Computed values

Crystal & Symmetry & System & Theory & Remark & Result & measured \\
\hline
NaH2AsO4 & P21/c & - & r2SCAN+rVV10 & - & net magnetic moment μ 0.00 μ_B/atom & - \\
CrAsO3 (chromium(III) arsenite) & P-31c & - & r2SCAN+rVV10 & - & largest site-resolved magnetic moment 2.32 Bohr magnetons; Js 0.00 T; energy by which FM order is favored over the best competing order -144 meV per magnetic atom & - \\
NaHg & Cmcm & - & DFT-r2SCAN & - & ΔHf -0.27 eV per atom & formation enthalpy = -47.3 kJ/mol (powder, 291 K, calorimetry) \\
buetschliite-type K2Mn(SeO3)2 & - & - & r2SCAN+U & - & mean atomic volume 15.4 Å³ per atom & volume = 15.45 Å³/atom (diffraction) \\
KNiCrF6 & F-43m & transition: Curie & r2SCAN fit to orders, mean field & - & mean-field Curie temperature from energy mapping 173 K & - \\
Cs2AgAuBr6 & I4/mmm & - & r2SCAN+rVV10 & - & ΔHf -1.08 eV per atom & - \\
MnZrSe3 & Fddd & - & DFT-r2SCAN & - & mean atomic volume 24.1 Å³ per atom & - \\
LaRh4Pb12 & Im-3 & - & DFT-r2SCAN & - & ΔHf -0.14 eV per atom & - \\
Ca4YSbAs2 & I4/mcm & - & DFT-PBE & - & theoretical density 3.88 g/cm^3; E_hull (compound itself excluded from the hull) 65 meV/atom; cohesive energy per atom 3.59 eV per atom; total density of states (TDOS) at EF 0.57 per eV per atom & - \\
LuPdAl & P63/mmc & - & DFT-r2SCAN & - & mean atomic volume 18.9 Å³ per atom & - \\
cubic perovskite BaCrO3 & Pm-3m & - & DFT-r2SCAN & - & theoretical density 6.58 g/cm^3; E_hull (compound itself excluded from the hull) 107 meV/atom; cohesive energy per atom 5.39 eV per atom; total density of states (TDOS) at EF 0.54 per eV per atom & - \\
SrCaFe2O5 & P4/mmm & - & DFT-r2SCAN & - & ΔHf -2.40 eV per atom & - \\
Hg3Au2S4 & I222 & spin polarisation off & r2SCAN+rVV10 & - & mean atomic volume 24.5 Å³ per atom & - \\
LiNdO2 & P21/c & - & DFT-r2SCAN & 4f moments left out & net magnetic moment μ 0.00 μ_B/atom & - \\
Ca2ZnGe & P21/m & - & BEEF-vdW & - & theoretical density 3.50 g/cm^3; total density of states (TDOS) at EF 0.09 per eV per atom & - \\
LiMgCl3 & C2/m & - & r2SCAN0 & - & calculated minimum direct band gap 8.35 eV; theoretical density 2.25 g/cm^3; E_hull (compound itself excluded from the hull) 22 meV/atom & - \\